Q: What does PET-OMat-S (machine-learned potential) give for ordered CaZn3Si0.5Ge0.5 (Amm2, No. 38)?
A: The lowest optical phonon at the zone centre (negative if imaginary) is 66.88 cm⁻¹.

Q: What does optPBE-vdW give for RbBeP (P63/mmc)?
A: The lowest optical phonon at the zone centre (negative if imaginary) is 58.28 cm⁻¹.

Q: What does SevenNet-l3i5 (machine-learned potential) give for ZnAu6Nb (P4/mmm, No. 123)?
A: The lowest optical phonon at the zone centre (negative if imaginary) is -31.90 cm⁻¹.

Task: estimate the GGA-PBEsol result for ordered In0.5Al0.5P (P-4m2, No. 115).
Answer: lowest optical phonon at the zone centre (negative if imaginary) 96.49 cm⁻¹, mean electronic relative permittivity 9.543 and long-wavelength refractive index (mean over directions) 3.089
When In0.5Al0.5P (alloy, F-43m) is measured, the refractive index is 2.9251 (film, at 1735.21 nm, spectroscopic ellipsometry at 1.735 µm).

Q: What does MACE-MPA-0 (machine-learned potential) give for AuNi2Pd4Co (P4mm, No. 99)?
A: The lowest optical phonon at the zone centre (negative if imaginary) is 55.58 cm⁻¹.

Task: estimate the PET-OMAD-S (machine-learned potential) result for Ti3Si5C8 (P3m1, No. 156).
Answer: lowest optical phonon at the zone centre (negative if imaginary) 60.76 cm⁻¹

Task: estimate the GGA-PBEsol result for Sn3Pb5 (P4/mmm, No. 123).
Answer: lowest optical phonon at the zone centre (negative if imaginary) 22.58 cm⁻¹

Task: estimate the r2SCAN+D3(BJ) result for C6H2B2Cl2O4 (P-1) (at 1 GPa).
Answer: lowest optical phonon at the zone centre (negative if imaginary) 67.27 cm⁻¹